Calculated properties

In3Al3P2As4 (P3m1) was studied in HSE06, where its heat of formation equals -0.47 eV per atom.
Si7C (I-42m) (P = 5 GPa) was studied in vdW-DF2, where its average volume per atom equals 17.3 Å^3/atom.
Within OFR2, SnRh2Mg4Ge (P-6m2) is found to have an average volume per atom of 18.0 Å^3/atom.
Within r2SCAN, In4Al3N7 (R3m) is found to have an average volume per atom of 13.3 Å^3/atom.
Within r²SCAN+rVV10, Fe2PbI6 (C2/m) (remark: without LO-TO splitting) is found to have a maximum zone-center phonon frequency (no LO-TO splitting) of 166 1/cm.
Within HSEsol+SOC, Al2CuPt3 (P4/mmm) (in the unit cell of Rh3CuAl2) is found to have a calculated band gap of 0.00 eV.
Experiment gives CdO (rocksalt, Fm-3m) a highest zone-centre phonon of 262 cm⁻¹ (infrared measurements). CdO (I4/m) was studied in r2SCAN (remark: without LO-TO splitting), where its maximum zone-center phonon frequency (no LO-TO splitting) equals 555 1/cm.
In experiments on Ca3NAs (Pnma), the volume is 21.45 Å³/atom (diffraction). Within LDA, Ca3NAs (P6_3/mmc) is found to have an average volume per atom of 20.8 Å^3/atom.
BAl2P2As (P3m1) was studied in WC, where its directionally averaged hole effective mass (harmonic mean) equals 0.302 m₀.
Within LDA, AlIr2TaCa (I-4m2) (in the unit cell of CaZrIr2Al) is found to have a DOS within ~0.2 eV of EF of 0.658 states/eV per atom.
Within PBEsol, BaKSeBr (P4/mmm) is found to have a static dielectric constant of 9.5.
Within SCAN+rVV10, rutile IrO2 ([100], [001] shear strain component = +3.38%) is found to have a DOS within ~0.2 eV of EF of 0.472 states/eV per atom, a strain energy of 4.375 meV per atom and a shear stress of 3.999 GPa.
As measured, Zn2GeO4 (R-3) has a static permittivity of 7.02 (polycrystal, infrared dispersion analysis). cubic spinel Zn2GeO4 (Fd-3m) was studied in r²SCAN+D3(BJ)-ATM, where its static dielectric constant equals 11.7.
Measurements on unstrained IrTaSi (Pnma) find a volume of 14.64 Å³/atom (diffraction). IrTaSi (F-43m) (uniaxially strained by -1.5% along [111]) was studied in r2SCAN, where its average volume per atom equals 17.2 Å^3/atom.
Ru3NbTa (Cmcm) was studied in PBEsol, where its DOS within ~0.4 eV of EF equals 0.717 states/eV per atom, its modulus of rigidity (Hill average) equals 75.14 GPa, its polycrystalline Young's modulus (Hill) equals 205.0 GPa, its highest phonon frequency at q = 0 for the cell used in the calculation equals 247.4 1/cm, its energy relative to the composition-weighted average of Ta2Ru3 and Nb2Ru3 in their I4/mmm forms equals 0.127 meV per atom and its ν (Hill average) equals 0.364.
Pb2Hg4Se3S3 (P1) was studied in PBEsol (remark: doubtful: it relaxed to a cell whose proportions differ from the given one's by over 8%), where its heat of formation equals -0.23 eV per atom.
Within HSE06, ScAlRh2 (Fm-3m) is found to have a calculated band gap of 0.00 eV.
Within HISS, Nb3HfC4 (Cmmm) is found to have a K0 of 326 GPa.
B2 MnNi (Pm-3m) (uniaxial strain ∥ [111]: +4.5%, transverse dimensions constant) was studied in MACE-MPA-0 (machine-learned potential) (remark: without LO-TO splitting), where its maximum zone-center phonon frequency (no LO-TO splitting) equals 220 1/cm.
InGaAsSb (I212121) was studied in r2SCAN, where its cell length a equals 6.125 Å, its b-axis lattice constant equals 6.130 Å, its unit cell dimension c equals 12.18 Å, its D_calc equals 5.536 g/cm^3 and its average nearest-neighbor distance ⟨dNN⟩ equals 2.579 Å.
GaSnNaF6 (P312) was studied in r2SCAN, where its directionally averaged hole effective mass (harmonic mean) equals 1.102 m₀.
Within PET-MAD-S 1.6 (machine-learned potential), GaPd2Mg6 (P-3m1) (remark: without LO-TO splitting) is found to have a maximum zone-center phonon frequency (no LO-TO splitting) of 314 1/cm.
Ca4PbTe5 (I4/mmm) (at 2 GPa) was studied in PBEsol, where its average volume per atom equals 30.4 Å^3/atom.
Within BEEF-vdW, HgNa2BrCl3 (Amm2) is found to have an average electron effective mass of 0.49 m₀.